Computed values

At the TM level, a neutral Se vacancy (site 2 of 2) in AgSe2O5 in #2 (32-atom supercell, elemental reference states) (remark: doubtful: it includes the strain energy of another functional's geometry) shows an E_f of 3.64 eV.
At the MACE-MPA-0 (machine-learned potential) level, a neutral Na vacancy (site 1 of 2) in Na2CaSnBr6 in #146 (30-atom supercell, elemental reference states) shows an E_f of 2.75 eV.
At the r²SCAN level, NiAg2CuO4 in #10 shows an electronic density of states near the Fermi level (within about 0.4 eV) of 0.321 states/eV per atom, a spin polarization near E_F of 14.21 % and a largest atomic spin magnetic moment of 0.923 μB.
At the r²SCAN level, Fe substituting for Mo (site 2 of 2) in Mo3Ru5 in P-6m2 (8.33% Fe) shows a cell length a of 2.735 angstrom, a unit cell dimension c of 17.43 angstrom, an average distance from the impurity site to the 12 nearest atoms of 2.680 angstrom and a relative variation of the volume per atom of -1.116 %.
According to HISS, a neutral B interstitial in Pt2Cu3Al4 in P2/m (36-atom cell) has an electronic density of states near the Fermi level (within about 0.4 eV) of 0.273 states/eV per atom.
At the HSE06 level, Sc2ZrN3 in #164 (remark: doubtful: it includes the strain energy of another functional's geometry) shows an enthalpy of formation of -2.04 eV atom⁻¹.
According to r²SCAN, L12 MnNi3 in Pm-3m has a cell length a of 3.550 angstrom, a crystal density of 8.572 g cm⁻³, a ⟨d_NN⟩ of 2.510 angstrom and an average distance between Mn and its 12 nearest neighbours of 2.510 angstrom. Measurements on it find a = 3.59 Å (295 K).
At the r²SCAN level, the (110) surface of Ba2CuZn in Amm2 (9.8 Å film) shows an E_surf of 0.46 J/m².